Simulation summary

With DFT-r2SCAN, we obtain for Li₂Pd₃H₃ (I4/mmm, #139) an energy of formation of -0.3 eV/atom. Calculations on Pm₂GeBr₂ (R3̄m, #166) with vdW-DF3-opt2 yield a density of 5.75 g/cm³ and an energy above competing phases of -50 meV/atom. With DFT-r2SCAN, we obtain for strontium iodate (P2₁, #4) a density of 5.07 g/cm³, an energy above competing phases of 44 meV/atom and a cohesive energy of 3.46 eV/atom. As measured, Sr(IO3)2 (P-1) has a density of 5.045 g/cm³ (288 K). Calculations on tetragonal titanium(II) hydride with DFT-r2SCAN yield a volume of 7 Å³/atom. In the lab, TiH2 (I4/mmm) shows a volume of 7.25 Å³/atom (diffraction). Calculations on ScIn₂GaBr₆ (Fm3̄m, #225) with DFT-r2SCAN yield an energy of formation of -1.1 eV/atom. Calculations on CaMg₃GeN₄ (Cm, #8) with DFT-HSE06 yield a volume of 13 Å³/atom. Calculations on LiSrNi₂N₂ (Amm2, #38) with r2SCAN+rVV10 yield a volume of 15 Å³/atom. With linear response in PBEsol, we obtain for BaPdSn₃ (I4mm, #107) an electron-phonon coupling λ of 0.33.